First-principles data

According to optB88-vdW, LaScGa2 (P4/mmm) (-0.5% uniaxial strain along [001]) has a N(E) within ~0.2 eV of E_F of 0.628 states/eV per atom, an avg. Fermi velocity v_F of 3.659 10⁵ m/s, a ΔE vs. the undeformed cell of 0.184 meV atom⁻¹ and a σ (uniaxial, tension positive) of -0.430 GPa. At the RPA@r2SCAN level, Be4Se3O (Amm2) shows a formation enthalpy of -1.21 eV/atom. At the PBEsol level, VW2TiSi8 (P4/mmm) shows an intrinsic resistivity at 300 K of 18.7 uOhm cm. According to HSE06, Ag2HfWO6 (R-3) has an effective mass of electrons of 0.51 m_e. According to PBEsol+SOC, MnCo4Pd (P2/m) has a magnetization M of 1.76 μB per atom. At the HSE06 level, Au3VS3Se (R3m) shows a formation enthalpy of -0.33 eV/atom. According to HSE06, SnHfO4 (Pmmm) has a volume per atom of 12.3 Å3/atom. According to vdW-DF-cx, CaPdF6 (Fm-3m) (+3% biaxial strain in the (111) plane) has a volume per atom of 18.2 Å3/atom. Measurements on unstrained CaPdF6 (R-3) find a volume of 14.18 Å³/atom (diffraction). At the PET-OMat-S (machine-learned potential) level, Cd5SeTe4 (I-4m2) shows a volume per atom of 35.0 Å3/atom. According to MACE-MPA-0 (machine-learned potential), In4NP2As (Cm) has a compression modulus of 70 GPa. According to HISS+SOC, La2Si3 (Imm2) has a N(E) within ~0.2 eV of E_F of 0.279 states/eV per atom. At the r2SCAN+D3(BJ)-ATM level, LiVF6 (Fm-3m) shows a volume per atom of 13.4 Å3/atom. According to PBEsol, PbGaAlTe4 (P4/nbm) has a lowest q = 0 optical phonon frequency ν_opt (minus sign if imaginary) of 15.51 1/cm. According to PBEsol, AlPd2Ga (Cmcm) has a volume per atom of 14.2 Å3/atom. At the PBEsol level, Na2MgZrS4 (P2/m) (remark: doubtful) shows an ε_∞ (isotropic average) of 6.377 and a static refractive index n(0) averaged over directions of 2.525. At the r2SCAN level, Ba2AuCu (R3m) (+2.4% uniaxial strain along [1-100]) shows a volume per atom of 38.7 Å3/atom.